First-principles data

| compound | space group | system | theory | remark | result | measured |
|---|---|---|---|---|---|---|
| Mn₄Ni₅ | I4/mmm, No. 139 | - | PBEsol | not the ground state | speed of sound (shear waves, polycrystal) 3.351 km/s; Debye temperature from elastic constants 497.9 K | - |
| ordered Hf₀.₂₅Ti₀.₇₅O₂ | Immm, No. 71 | [100] axis strained uniaxially by -0.8% | HSE06 | - | calculated smallest direct gap 3.810 eV; direction-averaged hole mass mh (harmonic mean) 2.494 mₑ; ΔE vs. the undeformed cell 0.923 meV per atom; stress along the uniaxial loading direction (positive for tension) -3.415 GPa | - |
| Hf3PO | Cmcm | - | HSE06 | - | ΔEf -1.63 eV/atom | - |
| Ti₆MoFe | I4/mmm, No. 139 | - | TPSS | - | calculated E_gap 0.00 eV | - |
| ordered Ga₀.₂₅Sc₀.₂₅Al₀.₅N | I4̄m2, No. 119 | - | r2SCAN | - | effective mass of electrons 0.32 mₑ | - |
| ordered Mg₀.₂₅Zn₀.₇₅Se₀.₅Te₀.₅ | Cmm2, No. 35 | - | r2SCAN | - | density 4.946 g/cm3; average nearest-neighbor distance 2.541 angstrom; length of lattice vector a 8.424 angstrom; lattice constant b 8.493 angstrom; c 5.947 angstrom; ⟨d⟩ from the Zn site to its 4 NNs 2.566 angstrom | - |
| delafossite cuprous aluminate | R3̄m, No. 166 | [11̄00] axis strained uniaxially by +3% | HSE06 | doubtful: the result may have an error that comes from the set-up or the analysis | length of lattice vector a 2.913 angstrom; c 16.91 angstrom; density 4.998 g/cm3; average nearest-neighbor distance 1.876 angstrom; shortest O–neighbor distance in the first coordination shell 1.865 angstrom; mean strain normal to the load axis -0.358 % | unstrained CuAlO2 (R-3m): a = 2.863, c = 16.979 Å (diffraction); unstrained CuAlO2 (rhombohedral, R-3m): density = 5.104 g/cm³ (X-ray) |
| PbSrSTe | R3m | - | LDA | - | Debye temperature from elastic constants 222.6 K | - |